{"compound": "Al6Te2Se3S", "space_group": "P3m1", "system": "+1% biaxial strain in the (0001) plane", "method": "HSE06+D3", "lattice parameter a [Å]": 3.856, "c-axis lattice parameter [Å]": 25.27, "density [g/cc]": 3.502, "average nearest-neighbour interatomic distance [Å]": 2.500, "shortest center-to-vertex distance in the Te coordination polyhedron [Å]": 2.610, "maximum distance from Te to its first-shell neighbors [Å]": 2.610}
{"compound": "Cd2PtSn", "space_group": "Cmc21", "system": "+1% uniaxial strain along [001]", "method": "r2SCAN", "lattice parameter a [Å]": 3.964, "lattice constant b [Å]": 9.817, "c-axis lattice parameter [Å]": 8.666, "density [g/cc]": 10.61, "average nearest-neighbour interatomic distance [Å]": 2.777, "shortest center-to-vertex distance in the Cd coordination polyhedron [Å]": 2.816}
{"compound": "Pb2Cd2STe3", "space_group": "C2/m", "method": "r2SCAN", "lattice parameter a [Å]": 14.45, "lattice constant b [Å]": 4.402, "c-axis lattice parameter [Å]": 7.538, "density [g/cc]": 7.454, "average nearest-neighbour interatomic distance [Å]": 2.961, "conventional unit cell angle β [°]": 101.5}
{"compound": "Cs₂UO₂Cl₄", "space_group": "C2/m", "method": "r2SCAN", "lattice parameter a [Å]": 12.01, "lattice constant b [Å]": 7.718, "c-axis lattice parameter [Å]": 5.877, "density [g/cc]": 4.207, "average nearest-neighbour interatomic distance [Å]": 2.516, "conventional unit cell angle β [°]": 101.0, "observed": "a = 11.788, b = 7.641, c = 5.769 Å (single crystal, 20 K, single-crystal X-ray diffraction, on the paper's own axes)"}
{"compound": "TiMoAl6", "space_group": "Cmme", "system": "at 8 GPa", "method": "r2SCAN", "lattice parameter a [Å]": 5.275, "lattice constant b [Å]": 8.255, "c-axis lattice parameter [Å]": 10.55, "density [g/cc]": 4.421, "average nearest-neighbour interatomic distance [Å]": 2.619, "average distance from the Mo site to its 12 nearest neighbors [Å]": 2.737}
{"compound": "BaSrCu₃O₅", "space_group": "Pm", "method": "r2SCAN", "lattice parameter a [Å]": 3.948, "lattice constant b [Å]": 3.664, "c-axis lattice parameter [Å]": 9.964, "density [g/cc]": 5.825, "average nearest-neighbour interatomic distance [Å]": 2.063}
{"compound": "Co₄Pd", "space_group": "R3̄m", "system": "nonmagnetic calculation", "method": "PBEsol", "lattice parameter a [Å]": 2.502, "c-axis lattice parameter [Å]": 30.25, "density [g/cc]": 10.39, "average nearest-neighbour interatomic distance [Å]": 2.404}
{"compound": "C₄H₂₀B₄Cl₂N₂O₆", "space_group": "P1̄", "method": "HSE06+D3", "lattice parameter a [Å]": 5.246, "lattice constant b [Å]": 8.567, "c-axis lattice parameter [Å]": 9.146, "density [g/cc]": 1.420, "average nearest-neighbour interatomic distance [Å]": 1.152, "shortest center-to-vertex distance in the H coordination polyhedron [Å]": 0.981}
{"compound": "La₄BiS₇", "space_group": "P4̄m2", "system": "under an applied pressure of 1 GPa", "method": "r2SCAN", "lattice parameter a [Å]": 4.096, "c-axis lattice parameter [Å]": 17.10, "density [g/cc]": 5.724, "average nearest-neighbour interatomic distance [Å]": 2.900, "shortest center-to-vertex distance in the Bi coordination polyhedron [Å]": 2.897, "maximum distance from Bi to its first-shell neighbors [Å]": 2.897}
{"compound": "BaAg₂SiSe₂Te₂", "space_group": "Fmm2", "system": "uniaxially strained by +3% along [001]", "method": "HSE06", "lattice parameter a [Å]": 10.09, "lattice constant b [Å]": 10.60, "c-axis lattice parameter [Å]": 8.913, "density [g/cc]": 5.532, "average nearest-neighbour interatomic distance [Å]": 2.606, "shortest center-to-vertex distance in the Si coordination polyhedron [Å]": 2.264}
{"compound": "TaMo₃Ru₁₀Co₂", "space_group": "I4/mmm", "system": "under an applied pressure of 2.5 GPa", "method": "r2SCAN", "lattice parameter a [Å]": 5.381, "c-axis lattice parameter [Å]": 15.08, "density [g/cc]": 12.15, "average nearest-neighbour interatomic distance [Å]": 2.637, "shortest center-to-vertex distance in the Ru coordination polyhedron [Å]": 2.617, "maximum distance from Ru to its first-shell neighbors [Å]": 2.746}
{"compound": "Sc₆MnAs₂", "space_group": "P6̄2m", "method": "r2SCAN", "lattice parameter a [Å]": 7.285, "c-axis lattice parameter [Å]": 3.890, "density [g/cc]": 4.407, "average nearest-neighbour interatomic distance [Å]": 2.771}
{"compound": "PdNiAu6", "space_group": "I4/mmm", "method": "r2SCAN", "lattice parameter a [Å]": 4.101, "c-axis lattice parameter [Å]": 15.58, "density [g/cc]": 17.07, "average nearest-neighbour interatomic distance [Å]": 2.779, "shortest center-to-vertex distance in the Au coordination polyhedron [Å]": 2.739, "maximum distance from Au to its first-shell neighbors [Å]": 2.927}
{"compound": "Fe6CoSi", "space_group": "P4/mmm", "system": "+1.5% biaxial strain in the (110) plane", "method": "PBEsol", "lattice parameter a [Å]": 3.936, "c-axis lattice parameter [Å]": 5.631, "density [g/cc]": 8.040, "average nearest-neighbour interatomic distance [Å]": 2.419, "shortest center-to-vertex distance in the Si coordination polyhedron [Å]": 2.421, "maximum distance from Si to its first-shell neighbors [Å]": 2.421}
{"compound": "Ca₂Nb₂O₇", "space_group": "P2₁", "method": "r2SCAN", "lattice parameter a [Å]": 7.677, "lattice constant b [Å]": 5.484, "c-axis lattice parameter [Å]": 13.43, "density [g/cc]": 4.486, "average nearest-neighbour interatomic distance [Å]": 1.980, "conventional unit cell angle β [°]": 98.31, "observed": "a = 13.36, b = 5.5, c = 7.7 Å (single crystal, single-crystal X-ray photographs, on the paper's own axes), density = 4.39 g/cm³"}
{"compound": "BaGd₂O₄", "space_group": "Pnma", "method": "PBE+U", "lattice parameter a [Å]": 10.58, "lattice constant b [Å]": 3.536, "c-axis lattice parameter [Å]": 12.36}